Task: estimate the evGW0@r2SCAN result for ZnCN2 (space group R-3m).
Answer: calculated smallest direct gap 5.194 eV

Q: What does HSE06 give for In2GaAsBi2 (space group I-4m2)?
A: The mean atomic volume is 32.8 Å³/atom.

Q: What does r2SCAN give for Mg4SnZnO6 (space group P-3m1)?
A: The density ρ is 5.060 g/cm³, the average nearest-neighbor distance ⟨dNN⟩ is 2.143 angstrom, the unit-cell edge length a is 3.038 angstrom, the c-axis lattice parameter is 15.49 angstrom and the ⟨d⟩ from the Sn site to its 6 NNs is 2.498 angstrom.

Task: estimate the HSE12 result for Mg3ZnO4 (space group R-3m).
Answer: calculated smallest direct gap 5.756 eV

Q: What does PBEsol give for NaCaBi (space group F-43m) (remark: doubtful)?
A: The one-third of the trace of the high-frequency dielectric tensor is 8.100, the directionally averaged lattice thermal conductivity κL at 300 K is 4.599 W/(m·K), the directionally averaged lattice thermal conductivity at 300 K without isotope scattering is 4.629 W/(m·K) and the n_avg (long-wavelength limit, mean over directions) is 2.846.

Q: What does HSE06+BSE give for delafossite CuAlO2 (space group R-3m) (remark: doubtful: the reference from which the result counts may be unsound)?
A: The lowest direct exciton binding energy is 0.548 eV.

Q: What does PBEsol give for LaLu3Se4F4 (space group Imm2)?
A: The conduction-band effective mass is 1.65 m₀.

Task: estimate the r2SCAN result for rock-salt indium arsenide.
Answer: mean atomic volume 23.0 Å³/atom
When InAs (F-43m) is measured, the volume is 27.79 Å³/atom (diffraction).

Task: estimate the r2SCAN result for TaRuAs (space group F-43m).
Answer: E_f -0.52 eV atom⁻¹

Task: estimate the HSE06 result for Cu2AlSi (space group Fm-3m) (remark: doubtful: the cell is unstable against strain in DFT).
Answer: C11 48.39 GPa, C12 128.6 GPa and C44 -31.13 GPa

Task: estimate the r2SCAN result for Li2SnGeSe4 (space group Cm).
Answer: calculated band-gap energy 1.72 eV

Q: What does r2SCAN give for Sc4CB (space group P2/m)?
A: The electronic density of states near the Fermi level (within about 0.2 eV) is 0.894 states/eV per atom, the Drude ħω_p (rms average over x, y and z) is 2.643 eV and the (ρλ)_avg over directions is 17.33 10⁻¹⁶ Ω m².

Task: estimate the GAM result for strontium metasilicate (space group Pm-3m).
Answer: E_f -2.30 eV atom⁻¹
Measurements on SrSiO3 (C2/c) find a formation enthalpy of -371.2 kcal/mol, or -3.219 eV/atom (single crystal, 298 K).

Q: What does r2SCAN give for BaPb2V6O18 (space group C2) ([001]–[010] shear strain: +1.5%)?
A: The ΔE vs. the undeformed cell is 0.226 meV/atom and the stress in shear is 0.320 GPa.

Q: What does rVV10 give for SbSeCl (space group P21/m)?
A: The mean atomic volume is 28.9 Å³/atom.

Task: estimate the Stillinger-Weber (force field) result for Zn2STe (space group P3m1) (+2.4% (11-20) biaxial strain).
Answer: lowest zone-centre optic mode frequency (negative when imaginary) 28.54 cm^-1

Task: estimate the GAM result for zinc silicate (space group I-42m).
Answer: conduction-band effective mass 0.37 m₀

Q: What does PBEsol give for Ge2CdS2Te (space group P3m1) (remark: without LO-TO splitting)?
A: The highest phonon wavenumber at q = 0 (without LO–TO splitting) is 232 cm^-1.

Q: What does rev-vdW-DF2 give for CdSn3 (space group I4/mmm)?
A: The E_f is 0.03 eV atom⁻¹.

Task: estimate the LAK result for Ba2ZnCd (space group P4/mmm).
Answer: mean atomic volume 39.3 Å³/atom

Task: estimate the r2SCAN result for KNa2H3 (space group Immm) (remark: doubtful).
Answer: orientationally averaged effective hole mass (harmonic average) 1.986 m₀

Q: What does PBEsol give for HfV3CN2 (space group Imm2) (remark: without LO-TO splitting)?
A: The highest phonon wavenumber at q = 0 (without LO–TO splitting) is 794 cm^-1.

Q: What does PBEsol give for CsInBr3 (space group Imm2) (remark: without LO-TO splitting)?
A: The highest phonon wavenumber at q = 0 (without LO–TO splitting) is 226 cm^-1.

Q: What does r2SCAN give for Ga3AlP2As2 (space group Cmm2)?
A: The Hill-averaged shear modulus GH is 52.08 GPa, the Hill-averaged Young's modulus is 128.8 GPa, the ν_VRH is 0.237, the Vickers hardness HV from an empirical formula is 7.865 GPa and the polycrystalline P-wave velocity is 5.912 km/s.

Q: What does HSE06 give for Ba2V2Se2OF2 (space group I4/mmm) (remark: not the ground state)?
A: The Hill-averaged shear modulus GH is 41.50 GPa, the Hill-averaged Young's modulus is 103.1 GPa, the C11 is 151.5 GPa, the C12 is 49.23 GPa, the C13 is 41.02 GPa and the C33 is 74.11 GPa.

Task: estimate the LDA result for rubidium dichloroiodide (space group R-3m).
Answer: mean atomic volume 29.4 Å³/atom

Task: estimate the PET-OMat-S (machine-learned potential) result for Al6GaP3As4 (space group R3m).
Answer: mean atomic volume 22.4 Å³/atom

Task: estimate the LDA result for SrCaRuH6 (space group F-43m).
Answer: E_f -0.77 eV atom⁻¹

Task: estimate the HSE06 result for Mg3N2 (space group R-3c).
Answer: calculated smallest direct gap 2.307 eV
Experimentally, Mg3N2 (Ia-3) has a band gap of 2.8 eV.

Task: estimate the PBEsol result for strontium thioaluminate (space group I422).
Answer: conduction-band effective mass 0.46 m₀

Task: estimate the PBEsol result for magnesium peroxide (space group Pa-3) (-0.5% (001) biaxial strain).
Answer: calculated smallest direct gap 4.009 eV
In the lab, MgO2 (Pa-3) shows an optical gap of 4.41 eV (nanostructure, UV-Vis absorption).

Task: estimate the r2SCAN+SOC result for LaAgInGa2 (space group Imm2).
Answer: E_f -0.52 eV atom⁻¹